Simulation summary

compound & symmetry & system & method & remark & volume [Å³/atom] & measured \\
\hline
MnAgCu2 & R-3m & at 15 GPa & DFT (r2SCAN) & - & 12.6 & - \\
Ni₃S₂ & Cmcm & - & MACE-MPA-0 (machine-learned potential) & - & 12.2 & Ni3S2 (R32): volume = 13.60 Å³/atom (diffraction) \\
ordered Zr₀.₅Ti₀.₅Ag₄ & C2/m & - & DFT (r2SCAN) & - & 17.6 & - \\
BaTaO3 & Pm-3m & - & DFT (r2SCAN) & - & 13.7 & - \\
Fe₂LuSrO₅ & P4/mmm & - & N12 & doubtful & 11.2 & - \\
Sn₂AlCo₂ & P-3m1 & - & DFT (r2SCAN) & - & 15.8 & - \\
ordered In₀.₂Sc₀.₈N & I4/m & biaxially strained by -0.75% in the (001) plane & PET-OMat-S (machine-learned potential) & - & 11.7 & - \\
ordered Cd₀.₁₂₅Zn₀.₈₇₅Te & R3m & - & DFT (r2SCAN) & - & 29.3 & - \\
spinel Ga₂CdO₄ & Fd-3m & at 4 GPa & DFT (r2SCAN) & - & 11.3 & - \\
La₃MgO & Pm-3m & - & vdW-DF2 & - & 28.8 & - \\
SbAlO₃ & R3m & - & DFT (r2SCAN) & - & 11.3 & - \\
VB₃ & R-3m & under uniaxial strain of +0.8% in the [1-100] direction & DFT-PBEsol & - & 7.7 & - \\
Ba2FePbO6 & Fm-3m & at 9 GPa & TM & not the ground state & 13.2 & - \\
TaGaSrSe₅ & C2/c & - & vdW-DF-cx & - & 26.4 & - \\
Au₂RuO₂F₄ & C2/m & - & LDA+U & - & 14.6 & - \\
Cs2NaInF6 & Fm-3m & - & DFT-PBEsol & - & 17.5 & volume = 17.65 Å³/atom (diffraction) \\
Ni₄PtCo₃ & Cm & - & PET-OMat-S (machine-learned potential) & - & 11.5 & - \\
CoIrCr₄Si₂ & P-4m2 & - & SevenNet-l3i5 (machine-learned potential) & - & 11.9 & - \\
AlSBr & R3m & - & r²SCAN+D3(BJ) & - & 24.5 & - \\
ordered GeS₀.₂₅Se₀.₇₅ & Cmmm & - & PET-OMat-S (machine-learned potential) & - & 22.1 & - \\
HfSSe & P63mc & - & SCAN+rVV10 & - & 23.9 & - \\
C₂F₆Se & P2₁/m & at 1.5 GPa & rev-vdW-DF2 & doubtful: two programs disagree under rev-vdW-DF2 & 13.0 & - \\
NiTl₂Cl₅ & I4mm & - & MACE-MPA-0 (machine-learned potential) & - & 30.1 & - \\
Pt₁₂Rh₂Ir & I4/m & at 20 GPa & DFT (r2SCAN) & - & 14.2 & - \\